| formula | space group | system | observed | theory | result |
|---|---|---|---|---|---|
| Co<sub>4</sub>Fe<sub>3</sub>Si | #139 | neutral V<sub>Fe</sub> defect, Fe-rich | - | r²SCAN | E<sub>form</sub> 1.74 eV |
| barium stannate | #15 | - | BaSnO3 (cubic perovskite, Pm-3m): smallest direct gap 3.57 eV (single crystal, 300 K, STEM-EELS) | HSE06 | calculated direct band gap 3.91 eV |